With PET-OMat-S (machine-learned potential), we obtain for a neutral indium-on-sodium antisite defect (In_{Na}) in Na₃AgIn₂ [Fd-3m, #227] (24 atoms per supercell, pure elements as reference) a formation enthalpy of 0.2 eV.
Calculations on PdIr₃Co₁₂ [P-6m2, #187] with SevenNet-l3i5 (machine-learned potential) yield a Θ_D (elastic) of 364.7 K.
With HSE06@PBE, we obtain for the (010) surface plane of monoclinic ZrO₂ [P2₁/c, #14] (5.2 Å thick film) a calculated minimum direct band gap of 3.668 eV. In the lab, bulk ZrO2 (monoclinic, P21/c) shows a smallest direct gap of 5.3 eV (electron energy loss spectroscopy).
Calculations on a two-dimensional crystal of ZrTi₂SnS₈ [Pm, #6] (1-layer) with DFT (LDA) yield an E_vac − E_CBM of 6.0 eV.
With PBE0@PBE, we obtain for a two-dimensional crystal of Mo₂SSe₃ [C2/m, #12] (1-layer) a calculated minimum direct band gap of 2.815 eV.
With DFT-PBEsol, we obtain for a neutral Ta vacancy in TaWMoN3 [Pmn21] (24-atom cell) a N(E) within ~0.4 eV of E_F of 0.339 states/eV per atom.
With DFT (LDA), we obtain for LaBiPb₂ [P4/mmm, #123] (remark: doubtful: the cell and its end members may not have kept one structure) a mixing enthalpy with respect to Pm-3m LaPb₃ and Pm-3m LaBi₃ of 10.67 meV/atom.
With DFT-PBEsol, we obtain for a neutral arsenic vacancy (V_{As}) (site 1 of 2) in Ga₅P₂As₃ [Cm, #8] (30 atoms per supercell, pure elements as reference) (remark: doubtful: it relaxed to a cell whose proportions differ from the given one's by over 8%) a formation enthalpy of 3.3 eV.
Calculations on RuNiGeSi [Pm] with DFT-PBEsol (remark: doubtful: it includes the strain energy of another functional's geometry) yield a heat of formation of -0.5 eV/atom.
Calculations on a (111) slab of Pt (film thickness ~12 Å) with DFT-PBEsol yield an electron work function of 5.8 eV.
With HSE06@PBE, we obtain for the (11-20) surface plane of GaAlN₂ [P3m1, #156] (9.4 Å thick film) a calculated bandgap of 3.6 eV.
Calculations on Gd2LuScO6 [P21/c] with DFT-r2SCAN yield a magnetic moment per atom of 1.4 μ_B/atom.
Calculations on RuIr3 [Pm-3m] with PET-OMAD-S (machine-learned potential) yield a Θ_D (elastic) of 493.5 K.
Calculations on Pb₂Ti₂O₅S [Amm2, #38] with PW91 yield a heat of formation of -2.2 eV/atom.
Calculations on a neutral aluminum vacancy (V_{Al}) (next to 9 Al and 3 Cd) in CdAl₄ [R-3m, #166] (periodic cell with 35 atoms) with optB88-vdW (remark: doubtful) yield a N(E) within ~0.4 eV of E_F of 0.371 states/eV per atom.
Calculations on a neutral Te vacancy (next to 3 Mo) in WMoSe2Te2 [P3m1] (24-atom cell, from the pure elements) with DFT-PBEsol (remark: doubtful: it includes the strain energy of another functional's geometry) yield a formation enthalpy of 2.6 eV.